Calculated properties

According to GGA-PBEsol, the (010) surface of SnPb4Se2Te3 (space group Imm2) (d_slab = 6.3 Å) has a calculated band gap of 0.86 eV. At the HSE level, Ni9PtMn2 (space group Cmmm) shows a density of states within about 0.4 eV of the Fermi level of 0.266 states/eV per atom, a spin polarisation near the Fermi level of -24.91 % and a largest spin moment on one atom of 3.966 μB. At the r2SCAN+rVV10 level, Zn2AuMg3 (space group P4/mmm) shows a density of states within about 0.4 eV of the Fermi level of 0.270 states/eV per atom. At the HSE level, Ru_W in WBa2O5 (space group Pnma) (substituted fraction x = 1/4) (remark: doubtful) shows a calculated widest gap near the Fermi level of 1.790 eV. Experimentally, undoped WBa2O5 (Pnma) has a band gap of 3.9 eV (powder, UV-vis diffuse reflectance). According to HISS, the (100) surface of Al2GaAs3 (space group Pmn2_1) (d_slab = 10.0 Å) has an electron affinity of 4.27 eV. At the GGA-PBEsol level, v_V^0 (next to 1 Co and 13 V) in CoV8 (space group I4/mmm) (27-atom simulation cell, Co-rich chemical potentials) shows a defect formation energy of 2.63 eV. At the PET-OMAD-S (machine-learned potential) level, v_Sn^0 in SnV6Ge (space group Pm-3) (32-atom cell, μi = μi(pure element)) shows a defect formation energy of 3.40 eV. At the r2SCAN+D3(BJ) level, a neutral Se-on-Sn antisite (site 3 of 3) in TaSn3S7Se (space group P3m1) (36-atom cell, from the pure elements) shows a defect formation energy of 2.56 eV. According to r²SCAN, AuSi7C8 (space group Cm) (short dopant–dopant distance) has an interaction energy of the pair (negative for attraction) of -1.073 eV. At the r²SCAN level, the (100) surface of Zn4STe3 (space group I-42m) (d_slab = 5.9 Å) shows an ionization energy of 5.73 eV. At the AM05 level, Mg4Si4SeO11 (space group P1) (middle dopant–dopant configuration) (remark: doubtful: the cells may differ in a second way, such as a distortion that only some of them made, so their differences needn't come from the stated change) shows a calculated widest gap near the Fermi level of 2.749 eV. At the HSE level, the (10-10) surface of Cd6S2Se3Te (space group P31m) (6.4 Å film) shows a calculated smallest direct gap of 2.656 eV. At the HSE level, a (10-11)-cut slab of BiFr2F6 (around 8 Å in thickness, indices relative to the ordered structure's axes, outermost F exchanged for Cl) shows a calculated band gap of 0.00 eV. At the HSE12s level, Ga_Ge in GeSi4C4Sn (space group Cm) (substituted fraction x = 1/5) shows a density of states within about 0.4 eV of the Fermi level of 0.077 states/eV per atom. According to HSE, Si_N in In4NP3 (space group Pmm2) (substituted fraction x = 1/4) (remark: doubtful: it includes the strain energy of another functional's geometry) has a substitution energy of 0.72 eV. At the vdW-DF-C09 level, a (100)-cut slab of IrLa3 (t ≈ 11 Å, outermost La atoms replaced with Y) shows a calculated band gap of 0.00 eV. At the DFT-LDA level, the (11-20) surface of K6O2Se (space group P-31m) (3.4 Å film) (remark: doubtful: it includes the strain energy of another functional's geometry) shows a surface energy of 0.37 J/m2. According to HSE, the (100) surface of rubidium silver bismuth chloride (space group I4/m) (d_slab = 11.0 Å) has a surface energy of 0.17 J/m2. At the r2SCAN-L level, Ir_Ru^0 in SnIrRuTi (space group I-4m2) (simulation box of 32 atoms) shows a density of states within about 0.4 eV of the Fermi level of 0.363 states/eV per atom. According to optB86b-vdW, Y2MgCa (space group P4mm) has a density of states within about 0.4 eV of the Fermi level of 1.346 states/eV per atom. According to WC, PdYCa2Sr (space group P4/mmm) has a density of states within about 0.4 eV of the Fermi level of 0.858 states/eV per atom. At the DFT-LDA level, the (100) surface of TiCdNa2O4 (space group I-4) (d_slab = 10.2 Å) (remark: doubtful: it includes the strain energy of another functional's geometry) shows a surface energy of 1.01 J/m2. At the HSE level, a (100)-cut slab of WTa4C5 (slab thickness ca. 14 Å, Miller indices {211} referred to the underlying cubic lattice) shows a work function of 4.21 eV. According to r²SCAN, the (010) surface of scandium aluminate (space group P2_1/m) (d_slab = 9.7 Å) has an electron affinity of 1.44 eV. According to PBEsol0, V_S^0 (next to 4 Pb and 2 Sn) in Sn2CdPbS4 (space group Pm) (simulation box of 32 atoms) (remark: doubtful) has a calculated widest gap near the Fermi level of 0.712 eV. At the r2SCAN+SOC level, the (100) surface of CsBi2F7 (space group Cmmm) (14.5 Å film) shows an ionization energy of 6.69 eV. At the r²SCAN level, the (100) surface of Zr2Ge (space group I4/mmm) (d_slab = 3.9 Å) shows a density of states within about 0.2 eV of the Fermi level of 1.271 states/eV per atom. According to HSE, Ag2KCs3SbAs (space group Pm) has an elastic Debye temperature of 115.0 K. At the MEAM (force field) level, Co4FeMn5 (space group P4/mmm) shows a bulk modulus of 173 GPa. At the GGA-PBEsol level, CaSr2GeTe4 (space group P2/m) shows a volume of 32.4 Å³/atom. At the r2SCAN+SOC level, Mg_Ni (4-fold site) in Ni5CuTe8 (space group I-4m2) (substituted fraction x = 1/10) shows a density of states within about 0.4 eV of the Fermi level of 0.613 states/eV per atom. At the r2SCAN+rVV10 level, Bi_Se (site 2 of 6) in Pt3HfSe6Te2 (space group P3m1) (substituted fraction x = 1/18) shows a density of states within about 0.4 eV of the Fermi level of 0.276 states/eV per atom.